Simulation summary

revPBE gives the (110) surface of TiPtSi (F-43m) (10.4 Å film) a calculated smallest direct gap of 0.160 eV.
HSE03 predicts that an ordered Sn0.5Ge0.5S(0 1 0) slab (Cm, no. 8) (7.9 Å film) has a calculated smallest direct gap of 1.589 eV.
HSEsol gives an ordered Sn0.5Ge0.25Si0.25(11-20) slab (R3m, no. 160) (4.3 Å film, hydrogen-capped) a calculated smallest direct gap of 2.561 eV.
HSEsol predicts that a baddeleyite-type TaNO(0 0 1) slab (10.1 Å film) has a calculated smallest direct gap of 2.861 eV. Measurements on bulk TaNO (P21/c) find a smallest direct gap of 2.67 eV (powder, optical).
SCAN gives the (11-20) surface of ScInO3 (R3c) (5.4 Å film) a calculated smallest direct gap of 2.656 eV.
SCAN predicts that the (10-10) surface of wurtzite AlSb (P63mc) (3.8 Å film) has a calculated smallest direct gap of 2.276 eV. In experiments on bulk AlSb (zincblende, F-43m), the smallest direct gap is 2.2 eV (300 K).
HSE06@PBE gives the (11-20) surface of CaCdF4 (R-3m) (5.7 Å film) a calculated smallest direct gap of 6.207 eV.
PBEsol predicts that the (11-20) surface of SrSnMoO6 (P312) (8.0 Å film) has a calculated smallest direct gap of 1.534 eV.
HSE06 gives an In2GaAl3P3As3(0 1 0) slab (Cm, no. 8) (18.2 Å film) a calculated smallest direct gap of 2.123 eV.
HSE06 gives galena (PbS) a calculated smallest direct gap of 0.745 eV. Experiment gives it a smallest direct gap of 0.41 eV (rocksalt, 300 K, direct).
HSE06@PBE predicts that a sheet of AgSO3F (C2/m) (1 layer) has a calculated smallest direct gap of 4.079 eV.
HSE06 predicts that a 2D form of ordered In0.5Ga0.5S0.5Se0.5 (R3m, no. 160) (2 layers) has a calculated smallest direct gap of 2.080 eV.